DFT results

When Pb2NiWO6 (Fm-3m) is calculated with GGA-PBEsol, the maximum spin magnetic moment on a single atom is 1.586 μB.
We ran MACE-MPA-0 (machine-learned potential) on Ba2O6SnTi (Fm-3m, #225) and found that its atomic volume is 13.8 Å³/atom.
We ran r²SCAN+D3(BJ) on CuO5Se2 (C2/c, #15) ((010) biaxial strain, ε = +0.75%) (remark: not the ground state) and found that its lattice constant a is 12.35 Å, its b is 4.877 Å, its unit-cell parameter c is 7.853 Å, its ρ is 4.580 g cm⁻³, its mean NN distance is 1.732 Å and its minimum distance from Se to its nearest neighbors is 1.676 Å. Measurements on CuO5Se2 (monoclinic C2/c) find a = 12.272, b = 4.856, c = 7.975 Å (powder X-ray diffraction, on the paper's own axes).
When Li2O6PbW (P4/m, #83) is calculated with WC (remark: doubtful: the gap is so narrow that the bands may be inverted), the hole effective mass (harmonic mean over directions) is 1.780 mₑ.
When PtFe (Pm-3m) (on the lattice of CoFe) is calculated with r2SCAN meta-GGA, the near-Fermi-level density of states (DOS, window half-width ≈ 0.2 eV) is 0.868 states/eV per atom, the mean Fermi speed is 4.502 10⁵ m/s, the spin polarisation in the vicinity of the Fermi level is -79.82 % and the maximum spin magnetic moment on a single atom is 2.915 μB. In experiments on unstrained PtFe (CuAuI type, P4/mmm), the ordered moment is 2.8 μB (for Fe, 300 K, atomically ordered).
When Fe2Na3O4 (Cmcm, #63) is calculated with PBE+U, the lattice constant a is 5.806 Å, the b is 8.211 Å and the unit-cell parameter c is 10.91 Å.
When Au3Cd (Pm-3m, #221) is calculated with GGA-PBE, the wavenumber of the lowest-lying optical phonon at the Brillouin zone centre (negative if imaginary) is 65.03 cm⁻¹.
We ran PBE+D3(BJ) on Ag4Au3In5 (P3m1, #156) ((0001) biaxial strain, ε = -1%) and found that its lattice constant a is 3.055 Å, its unit-cell parameter c is 29.74 Å, its ρ is 11.03 g cm⁻³, its mean NN distance is 2.927 Å, its minimum distance from Ag to its nearest neighbors is 2.835 Å and its first-shell Ag bond distance (max.) is 3.055 Å.
We ran GGA-PBE on cubic perovskite Br3CsPb and found that its effective mass of electrons is 0.23 mₑ.
We ran MS2 on a nanosheet of CdI2 (isotropic in-plane strain of -0.8%) and found that its strain-induced change in total energy is 0.882 meV atom⁻¹ and its avg. in-plane σ2D (tension > 0) is -0.303 N/m.
We ran PBE+D3(BJ) on Ge4S6SeTe (Pm, #6) and found that its near-Fermi-level density of states (DOS, window half-width ≈ 0.4 eV) is 0.216 states/eV per atom.
When C2N2Nb3Ta (Pmm2, #25) ((100) biaxial strain, ε = -2.25%) is calculated with MACE-MPA-0 (machine-learned potential), the atomic volume is 10.8 Å³/atom.